Crystal	Symmetry	Theory	Remark	Maximum zone-center phonon frequency (no LO-TO splitting) [cm⁻¹]	observed
ruthenium selenide (RuSe₂)	No. 205	r2SCAN meta-GGA	without LO-TO splitting	276	-
GeO₅Sr₃	No. 215	r2SCAN meta-GGA	without LO-TO splitting	767	-
NbP2O7	Pca21	r2SCAN meta-GGA	has imaginary modes; without LO-TO splitting	1241	-
Ca₂MnO₇P	No. 8	r2SCAN+U	has imaginary modes; without LO-TO splitting	1058	-
Ca2ZnAsN	P21/m	r2SCAN meta-GGA	without LO-TO splitting	631	-
barium selenide (Ba₂Se₃)	No. 36	r2SCAN+rVV10	without LO-TO splitting	210	-
O₆P₂V	No. 15	r2SCAN+U	without LO-TO splitting	1274	-
MnOS₆Y₄	No. 186	r2SCAN meta-GGA	without LO-TO splitting	433	-
rubidium copper palladium fluoride (RbCuPdF₅)	No. 62	r2SCAN meta-GGA	without LO-TO splitting	552	-
bismuth tin telluride (Bi₂SnTe₄)	No. 166	r2SCAN+rVV10	without LO-TO splitting	143	highest zone-centre phonon 131 cm⁻¹ (single crystal, Raman at 514 nm)
Nd₂O₂S	No. 164	r2SCAN meta-GGA	without LO-TO splitting	429	-
barium praseodymium zinc sulfide (BaPr₂ZnS₅)	No. 140	r2SCAN meta-GGA	without LO-TO splitting	380	-
hexagonal MnSb	-	r2SCAN meta-GGA	without LO-TO splitting	236	-
AuNaO₈S₂	No. 14	r2SCAN meta-GGA	without LO-TO splitting	1364	-
F₂La₂OSe	No. 166	r2SCAN meta-GGA	without LO-TO splitting	507	-
barium vanadium oxide (BaV₃O₈)	No. 11	PBEsol+U	without LO-TO splitting	992	-
ordered CdSnSb₁.₅As₀.₅	No. 5	r2SCAN+rVV10	without LO-TO splitting	212	-
AgP₂Se₆Tm	No. 163	r2SCAN+rVV10	without LO-TO splitting	474	-
indium aluminum chromium sulfide (InAl₂CrS₆)	No. 15	r2SCAN meta-GGA	without LO-TO splitting	474	-
ordered Sn₀.₁₂₅Ge₀.₈₇₅Te	No. 160	r2SCAN+rVV10	without LO-TO splitting	181	-
GeSc₃Se₂	No. 71	r2SCAN meta-GGA	without LO-TO splitting	256	-
calcium niobium nitride (Ca₂NbN₃)	No. 15	r2SCAN meta-GGA	has imaginary modes; without LO-TO splitting	759	-
Mn2NbS6	C2/m	r2SCAN+rVV10	has imaginary modes; without LO-TO splitting	394	-
F₁₂Sb₂Zn	No. 2	r2SCAN+rVV10	without LO-TO splitting	707	-
gallium antimonide (GaSb)	No. 136	r2SCAN+rVV10	has imaginary modes; without LO-TO splitting	239	GaSb (zinc blende, F-43m): highest zone-centre phonon 225.6 cm⁻¹ (Raman scattering)
zinc palladium platinum oxide (ZnPd₂PtO₆)	No. 65	r2SCAN meta-GGA	without LO-TO splitting	736	-
Cu₂MgSiTe₄	No. 121	r2SCAN+rVV10	without LO-TO splitting	358	-
barium nickel iron oxide (BaNi₃FeO₈)	No. 12	r2SCAN+U	without LO-TO splitting	636	-
BaSi2-type BaGe₂	-	r2SCAN meta-GGA	without LO-TO splitting	289	-
α-quartz GeO2	P3121	r2SCAN meta-GGA	without LO-TO splitting	944	highest zone-centre phonon 960 cm⁻¹ (Raman)
chromium zirconium fluoride (CrZrF₆)	No. 139	r2SCAN+U	has imaginary modes; without LO-TO splitting	646	-
MoSe₄Te₂W₂	No. 156	r2SCAN+rVV10	without LO-TO splitting	303	-